Simulation summary

Task: estimate the r²SCAN+D3 result for orthorhombic Ba3P3O10Cl (Pca21).
Answer: volume per atom 16.4 Å³ per atom
Experimentally, it has a volume of 16.64 Å³/atom (293 K, diffraction).

Task: estimate the SCAN result for zinc-blende InP (F-43m).
Answer: compressional wave velocity vp 4.95 km s⁻¹, shear sound velocity 2.73 km s⁻¹ and T_Debye 304 K
Experiment gives it a longitudinal speed of sound of 4.99 km/s, a transverse speed of sound of 3.103 km/s (zincblende, 300 K, one of two shear modes) and a Debye temperature of 420 K.

Q: What does LAK give for CdI2-type CoBr2?
A: The cell parameter a is 3.815 Å and the unit-cell edge length c is 6.200 Å.
Experiment gives it a = 3.728 Å (CdI2 type).

Q: What does PET-OMATPES (a learned potential that was trained on r²SCAN), at its own relaxed structure and not DFT's give for CsCl-type ScRh?
A: The volume per atom is 16.6 Å³ per atom.
When ScRh (Pm-3m) is measured, the volume is 16.45 Å³/atom (diffraction).

Task: estimate the HSEsol result for rhombohedral Ni3TeO6 (R3).
Answer: calculated band-gap energy 3.51 eV
Experiment gives it an optical gap of 2.6 eV (roughly, the onset of strong interband transitions, at 4.2 and 300 K, from optical transmittance, on a single crystal).

Q: What does B3LYP give for tetragonal SnF4 (I4/mmm)?
A: The volume per atom is 14.5 Å³ per atom.
Experimentally, SnF4 (I4/mmm) has a volume of 13.01 Å³/atom (diffraction).

Q: What does vdW-DF2 give for chalcostibite CuSbS2 (Pnma)?
A: The volume per atom is 24.3 Å³ per atom.
As measured, it has a volume of 20.69 Å³/atom (diffraction).

Q: What does r²SCAN+rVV10 give for monoclinic Cu2SnS3 (Cc)?
A: The volume per atom is 19.7 Å³ per atom.
Experiment gives it a volume of 20.11 Å³/atom (diffraction).

Q: What does DFT (r2SCAN) give for C15 HfV2 (Fd-3m)?
A: The spin moment at the V site is 1.07 μ_B.

Task: estimate the DFT (LDA) result for tetragonal Zr2Co (I4/mcm).
Answer: magnetic moment per atom 0.00 Bohr magnetons per atom

Task: estimate the PBE+D3 result for tetragonal LuAu2 (I4/mmm).
Answer: volume per atom 19.5 Å³ per atom

Task: estimate the DFT (r2SCAN) result for zinc-blende GaP (F-43m).
Answer: enthalpy of formation -0.53 eV per atom
When it is measured, the formation enthalpy is -100.2 kJ/mol (zincblende, 298 K).